Computed values

La4CuIn3 [Pmm2], -0.5% uniaxial strain along [010] by DFT (r2SCAN) => softest optical mode frequency at q = 0 (negative if unstable) 26.60 cm^-1
SnCdCu2STe3 [Cm], at 1.5 GPa by MACE-MPA-0 (machine-learned potential) (remark: without LO-TO splitting) => highest-frequency Γ mode without LO–TO splitting 280 cm^-1
InRbSe [Cmcm], +2% uniaxial strain along [010], other dimensions held by DFT (r2SCAN) => strain energy Es 1.818 meV atom⁻¹, σ (uniaxial, tension positive) 0.824 GPa
CaGa2S2Te2 [C2] by PET-OMAD-S+D3(BJ) (machine-learned potential) (remark: without LO-TO splitting) => highest-frequency Γ mode without LO–TO splitting 358 cm^-1
anatase TiO2 [I41/amd], +1.5% shear strain between [001] and [100] by DFT (r2SCAN) (remark: doubtful: the differences between the cells may be largely numerical noise or rounding) => ε(0) 47 [expt.: unstrained TiO2 (anatase, I41/amd): static permittivity = 30]
RhAgW2 [Pmm2] by DFT-PBEsol => volume 15 Å^3/atom
Al2AgNiRu [I4mm], +2.25% biaxial strain in the (001) plane by hybrid DFT (HSE06) => electronic density of states near the Fermi level (within about 0.2 eV) 0.257 states/eV per atom
orthorhombic tridymite (SiO2) [C2221] by DD-RSH-CAM => calculated minimum vertical band gap 11.02 eV [expt.: SiO2 (P42/mnm): optical gap = 8.75 eV (single crystal, 290 K, optical absorption threshold)]
Au3AsSe4 [P-43m] by DFT (r2SCAN) (remark: without LO-TO splitting) => highest-frequency Γ mode without LO–TO splitting 183 cm^-1
cubic FeBaO3 [Pm-3m], +1.2% biaxial strain in the (111) plane by DFT-PBEsol => electronic density of states near the Fermi level (within about 0.2 eV) 0.230 states/eV per atom, spin polarisation near the Fermi level -20.58 %, max. atomic spin moment ms 2.780 μB, strain energy Es 3.862 meV atom⁻¹, average in-plane stress (tensile positive) 4.233 GPa
Co2BaB2 [I4/mmm] by vdW-DF-cx => volume 15 Å^3/atom
InLa3Mg2 [P4/mmm] by SevenNet-0 (machine-learned potential) => volume 31 Å^3/atom